Calculated properties

* CuPt-ordered Ga$_{2}$PAs in R3m, No. 160: GGA-PBEsol (remark: doubtful: it includes the strain energy of another functional's geometry) energy per atom referenced to the P3m1-ordered phase with 33% unlike pairs -0.084 meV/atom
* tetragonal PbTiO$_{3}$: r²SCAN cell volume per atom 13.0 Å³/atom; vs experimental value: volume = 12.62 Å³/atom (298 K, diffraction)
* Mg$_{2}$Mn$_{3}$AlTe$_{8}$ in R$\bar{3}$m, No. 166: SevenNet-0 (machine-learned potential) bulk modulus B 35 GPa
* HfSi3C4 in P3m1: GFN1-xTB (tight binding) (remark: without LO-TO splitting) highest-frequency Γ mode without LO–TO splitting 838 cm-1
* Cu$_{2}$Se in Pn$\bar{3}$m, No. 224, under an applied pressure of 3 GPa: HSE computed lowest direct band-gap energy E$_{dir}$ 2.834 eV; vs experimental value: Cu2Se (fluorite, Fm-3m) at ambient pressure: band gap = 1.2 eV (300 K, direct, uncertain)
* Sn$_{2}$PbSeTe$_{2}$ in P3m1, No. 156: GLLB-SC electron effective mass 0.17 m₀
* Hf$_{2}$GaAl in Cmmm, No. 65: GGA-PBE DOS within ~0.2 eV of E$_{F}$ 0.718 states/eV per atom, mean carrier speed at the Fermi energy 4.457 10⁵ m/s, Voigt–Reuss–Hill shear modulus 58.69 GPa, Young's modulus (Voigt–Reuss–Hill average) 149.8 GPa, Poisson's ratio (Voigt–Reuss–Hill average) 0.276, polycrystalline longitudinal elastic wave velocity v$_{l}$ 4.330 km/s
* MoSi2-type FeAl2 in I4/mmm: GGA-PBEsol single-crystal elastic constant C44 172.8 GPa, Poisson's ratio (Voigt–Reuss–Hill average) 0.203, polycrystalline longitudinal elastic wave velocity v$_{l}$ 7.992 km/s, polycrystalline shear wave velocity 4.881 km/s, Debye temperature derived from elastic moduli 692.0 K
* Zr$_{5}$CN$_{4}$ in C2/m, No. 12, (100) plane strained biaxially by +1.6%: PET-OMat-S (machine-learned potential) E$_{strain}$ 8.792 meV/atom, average in-plane normal stress (+ tensile, − compressive) 7.020 GPa
* MoSnS$_{4}$ in Cmmm, No. 65, under an applied pressure of 3 GPa: GGA-PBE DOS within ~0.2 eV of E$_{F}$ 0.556 states/eV per atom
* MgCdZn2S4 in P3m1, -2% biaxial strain in the (0001) plane: HSE computed band-gap energy 2.62 eV
* SnSi$_{7}$C$_{4}$Ge$_{4}$ in P3m1, No. 156, (0001) plane strained biaxially by +0.8%: GFN1-xTB (tight binding) cell volume per atom 17.2 Å³/atom